Q: What does GGA-PBE give for orthorhombic Ti3Ba4O10 (#64)?
A: The calculated lowest direct bandgap is 2.071 eV.

Task: estimate the PBE0@PBE result for trigonal ordered WSe1.75Te0.25 (#156) ((0001)-plane biaxial strain: -3%).
Answer: calculated lowest direct bandgap 2.227 eV

Task: estimate the GGA-PBE result for an ultrathin sheet of Bi2SrO4.
Answer: calculated lowest direct bandgap 2.954 eV

Task: estimate the HSE06@PBE result for hexagonal SnSrNa2O4 (#187).
Answer: calculated lowest direct bandgap 2.449 eV

Q: What does GGA-PBE give for monoclinic Sn2HfGeO8 (#10) (constrained to the HfTi2GeO8 lattice)?
A: The calculated lowest direct bandgap is 2.141 eV.

Task: estimate the GGA-PBE result for MgZn3O4 (P3m1) (+0.5% biaxial strain in the (0001) plane).
Answer: calculated lowest direct bandgap 1.140 eV
Measurements on Mg0.25Zn0.75O (alloy, wurtzite, P63mc) find a band gap of 3.8 eV (film, 300 K, optical absorption).

Q: What does GGA-PBE give for rhombohedral CaMgO2 (#166) ((11-20)-plane biaxial strain: +2%)?
A: The calculated lowest direct bandgap is 3.849 eV.

Q: What does r²SCAN give for monoclinic ordered Sc0.6Al0.4N (#12) ((100)-plane biaxial strain: +1.5%)?
A: The calculated lowest direct bandgap is 1.876 eV.

Q: What does GGA-PBEsol give for 14H-SiC (P3m1) (+3% biaxial strain in the (10-10) plane, other dimensions held)?
A: The calculated lowest direct bandgap is 2.741 eV.
Experiment gives unstrained SiC (cubic, F-43m) a smallest direct gap of 6.0 eV (300 K).

Task: estimate the HSE06@PBE result for Cs3RbClI3 (R-3m) (-1% biaxial strain in the (10-10) plane).
Answer: calculated lowest direct bandgap 4.710 eV

Q: What does B3LYP give for alpha-cesium lead triiodide (at 1 GPa)?
A: The calculated lowest direct bandgap is 2.201 eV.

Task: estimate the HSE06@PBE result for tetragonal WO3 (P4/ncc).
Answer: calculated lowest direct bandgap 2.382 eV
In the lab, WO3 (P21/c) shows a smallest direct gap of 3.5 eV (direct optical gap, photoelectrochemical).